{"formula": "dipotassium tungstate (K2WO4)", "sg": "P-1", "case": "Mo dopant on a W site (Mo_W), on 1 of 4 sublattice sites", "xc": "DFT-PBEsol", "unit cell dimension a [angstrom]": 6.096, "length of lattice vector b [angstrom]": 6.877, "c-axis lattice parameter [angstrom]": 7.524, "average bond length at the dopant site (4 nearest neighbors) [angstrom]": 1.774, "change in average atomic volume [%]": -0.338}
{"formula": "Al2 Ca1 O6 Sn1", "sg": "R-3", "xc": "DFT-PBEsol", "atomic volume [Å³/atom]": 12}
{"formula": "BaZn2P2", "sg": "I4/mmm", "case": "(101) surface, 7.6 Å film", "xc": "optB88-vdW", "remark": "doubtful: it includes the strain energy of another functional's geometry", "γ_surf [J m-2]": 0.8}
{"formula": "antimony selenoiodide (SbSeI)", "sg": "Pnma", "case": "neutral I on the Se site (I_Se), 24-atom supercell, referenced to the pure elements", "xc": "PBE+D3(BJ)", "formation energy [eV]": 0.8}
{"formula": "HfSnS2Se2", "case": "sheet", "xc": "vdW-DF-C09", "remark": "doubtful", "WF [eV]": 6.2}
{"formula": "Au1 I3 Rb1 (100) surface", "sg": "C2/m", "case": "slab thickness = 11.7 Å", "xc": "optB88-vdW", "γ_surf [J m-2]": 0.2}
{"formula": "Hf1 Se6 Ti1 Zr1", "sg": "R3", "case": "2D form, thickness 1 layer", "xc": "PBE+D3(BJ)", "E_f [eV atom⁻¹]": -1.1}
{"formula": "alpha-germanium selenide", "sg": "Pnma", "xc": "rev-vdW-DF2", "atomic volume [Å³/atom]": 23, "experimental value": "volume 22.91 Å³/atom (diffraction)"}
{"formula": "In2NAs", "sg": "P3m1", "case": "(11-20) surface, 5.8 Å film", "xc": "DFT-PBEsol", "IP [eV]": 5.0}
{"formula": "Nb1 Si6 Ta2", "sg": "C222", "case": "neutral vacant Nb site (Va_Nb), simulation box of 36 atoms", "xc": "DFT-PBE", "avg. 1NN radial relaxation around the defect (+ outward, − inward) [angstrom]": -0.086, "maximum host-atom displacement [angstrom]": 0.155}
{"formula": "Ba2SnPbS4", "sg": "P21", "xc": "DFT-r2SCAN", "reciprocal of the direction-averaged inverse hole effective mass [mₑ]": 0.619, "alloy formation enthalpy from the P21/c parent compounds BaSnS2 and BaPbS2 [meV atom⁻¹]": 1.554}
{"formula": "Zn2SeTe", "sg": "R3m", "case": "Cl substituting for Se, 1 in 7", "xc": "DFT-PBEsol", "unit cell dimension a [angstrom]": 4.193, "c-axis lattice parameter [angstrom]": 20.18, "average bond length at the dopant site (4 nearest neighbors) [angstrom]": 2.656, "change in average atomic volume [%]": 1.808}
{"formula": "rhombohedral bismuth ferrite", "sg": "R3c", "case": "neutral Fe on the Bi site (Fe_Bi), simulation box of 30 atoms", "xc": "DFT (LDA)", "calculated widest gap in the density of states around EF [eV]": 0.717, "calculated occupied-unoccupied gap [eV]": 0.717}
{"formula": "Al4As3P", "sg": "P-43m", "xc": "DFT-r2SCAN", "crystal density [g/cm³]": 3.381, "nearest-neighbor distance averaged over all atoms [angstrom]": 2.418, "unit cell dimension a [angstrom]": 5.632, "mean separation ⟨d⟩ between phosphorus and its 4 closest neighbors [angstrom]": 2.398, "mean separation ⟨d⟩ between arsenic and its 4 closest neighbors [angstrom]": 2.452}
{"formula": "anhydrite-type NaO4Cl (001) surface", "case": "slab thickness = 3.6 Å", "xc": "DFT-PBEsol", "calculated smallest valence-to-conduction band gap at the same k-point [eV]": 5.907}
{"formula": "Mg2SiO4", "sg": "P-3m1", "xc": "DFT-HSE06", "calculated widest gap in the density of states around EF [eV]": 6.576, "calculated occupied-unoccupied gap [eV]": 6.576, "experimental value": "Mg2SiO4 (forsterite, olivine, Pnma): band gap 8.8 eV (approximate)"}
{"formula": "O5 Sn1 W1", "sg": "Pmc2_1", "xc": "MACE-MPA-0 (machine-learned potential)", "remark": "doubtful", "atomic volume [Å³/atom]": 14}
{"formula": "cobalt(II) titanate (CoTiO3)", "sg": "R-3", "xc": "DFT-PBE", "maximum atom-resolved spin moment [μ_B]": 2.447, "experimental value": "ordered moment 3.08 μB (for Co, at 1.5 K, by neutron diffraction, on a powder)"}
{"formula": "ordered Hg0.5Zn0.5S (11-20) surface", "sg": "P3m1", "case": "slab thickness = 3.9 Å", "xc": "DFT-PBE", "calculated band gap Eg [eV]": 2.3}
{"formula": "C2 Hf1 Nb1", "sg": "P3m1", "case": "P dopant on a C site (P_C), on 1 of 18 sublattice sites", "xc": "DFT-PBE", "ΔE_sub [eV]": 0.5}
{"formula": "corundum-type indium(III) oxide (0001) surface", "sg": "R-3c", "case": "slab thickness = 9.8 Å", "xc": "DFT-r2SCAN", "CBM depth below vacuum [eV]": 4.6, "experimental value": "In2O3 (Ia-3): electron affinity 4.5 eV"}
{"formula": "Al1 Nb1 Ru2 (110) surface", "sg": "Fm-3m", "case": "slab thickness = 8.7 Å", "xc": "DFT-PBE", "density of states N(E) averaged over approximately EF ± 0.2 eV [states/eV per atom]": 0.589}
{"formula": "S4 Se2 Sn3", "sg": "C2/m", "case": "2D form, thickness 1 layer", "xc": "vdW-DF-C09", "calculated band gap Eg [eV]": 0.9}
{"formula": "In1 O4 Sc1 Zn1", "sg": "R3m", "case": "neutral vacant In site (Va_In), simulation box of 28 atoms", "xc": "DFT-HSE06", "calculated widest gap in the density of states around EF [eV]": 1.793, "calculated occupied-unoccupied gap [eV]": 0.343, "total spin moment ms of the cell [μ_B]": 3, "maximum atom-resolved spin moment [μ_B]": 0.561}